Computed values

Calculations on the (110) surface of cubic AlCuRu (F4̄3m, no. 216) (4.0 Å thick film) with GGA-PBEsol yield a work function of 4.34 eV.
Calculations on the (001) surface of monoclinic Mo₃Ge₂Si₄ (C2/m, no. 12) (18.6 Å thick film) with GGA-PBE yield a work function of 4.52 eV.
Calculations on an atomically thin sheet of trigonal vanadium diselenide (P3̄m1, no. 164) (4-layer-thick film) with PBE+D3(BJ) (remark: not the ground state) yield a work function of 5.01 eV. In the lab, VSe2 (P-3m1) shows a work function of 5 eV (film, 1 layer, 300 K, synchrotron photoemission).
With LDA, we obtain for the (110) surface of cubic CdAuSb (F4̄3m, no. 216) (7.1 Å thick film) a work function of 4.70 eV.